First-principles data

1. HoBi3Si6O18 in P3, #143, nonmagnetic calculation: r²SCANh (remark: 4f levels left out) computed band-gap energy 5.13 eV
2. ScO2 in C2/m, (11-1) surface: r²SCAN+rVV10 (remark: about 0.6 eV more on a face of like energy) semilocal EA 2.38 eV, E_vac − E_VBM (semilocal DFT) 6.34 eV
3. TaAuBe in Pnma, #62: r²SCAN net magnetic moment μ 0.00 μ_B/atom
4. Ba24W7SeO48 in Fm-3m, #225: HSE06 mean atomic volume 17.1 Å3/atom
5. CuNb2O6 in Pbcn: r²SCAN+U shear modulus μ 68 GPa, Young's modulus 175 GPa
6. Ba3Si4P6 in P2_1/m, #11: HSE06 computed smallest direct band-gap energy Eg,dir 1.05 eV, computed Eg (with SOC) 1.05 eV, mass per unit volume 3.75 g/cm³, E_hull (compound itself excluded from the hull) -2 meV atom⁻¹
7. Ba2MgAl7 in C222, #21, (110)-oriented surface: r²SCAN+rVV10 surface energy σ 0.95 J/m²
8. Al3BN4 in Cm, #8, (10-1)-oriented surface: r²SCAN surface energy σ 2.03 J/m²
9. 6H-SrIrO3 in C2/c, neutral O vacancy, O-rich: r²SCAN defect formation energy 2.80 eV
10. TaNb in Pm-3m, (211) surface: r²SCAN surface energy σ 2.69 J/m²
11. Sr2Sc2O5 in C2/m: r²SCAN+rVV10 mean atomic volume 14.5 Å3/atom
12. LiV72Ge23N24 in Fmm2, #42: r²SCAN mass per unit volume 6.68 g/cm³, E_hull (compound itself excluded from the hull) 27 meV atom⁻¹, E_coh 5.31 eV per atom, density of states at the Fermi energy 0.61 per eV per atom
13. Rh5Ga2Ge in Pbam, #55: r²SCAN mean E_vac for a set of vacancies 1.30 eV
14. LaHfSbO6 in P312: r²SCAN+rVV10 mass per unit volume 6.91 g/cm³, E_hull (compound itself excluded from the hull) 46 meV atom⁻¹, E_coh 6.42 eV per atom
15. La2Ni4GeSb3 in P-4m2, #115: r²SCAN mean atomic volume 19.4 Å3/atom
16. NpTaO4 in P2/c: r²SCAN B0 150 GPa
17. CaSnF6 in R-3, #148, ion: Mn2+: a hybrid's calculation of manganese's light (HSE06 ΔSCF on r²SCAN+U's structure, scaled to measurement) emission energy Eem of Mn²⁺ 2.407 eV
18. Cd2Pb2As3N in C2, #5: r²SCAN+rVV10 ΔHf 0.16 eV per atom
19. Ti3Ge in I-4, #82, (110)-oriented surface: LDA WF 3.92 eV
20. ScPtIn in P-62m, #189: r²SCAN mean atomic volume 19.4 Å3/atom
21. MgZn2-type ScFe2: r²SCAN mean atomic volume 14.6 Å3/atom; vs lab value: ScFe2 (Fd-3m): volume = 14.53 Å³/atom (diffraction)
22. ordered Sn0.5Ge0.25Si0.25 in I-42d, #122, lithium in an interstitial position (Li_i): r²SCAN (remark: may include the filling of a band) E_bind (single Li interstitial) 0.16 eV, intercalation voltage for one added Li atom 0.16 V
23. Ta3Mo in Immm, #71, (010)-oriented surface: r²SCAN WF 4.77 eV
24. ordered ZnSn0.5Si0.5N2 in Pmn2_1, #31, (010)-oriented surface: the study of adsorption in HSE06+D4 (starting from r²SCAN's structures) CO adsorption energy (HSE06+D4) -0.52 eV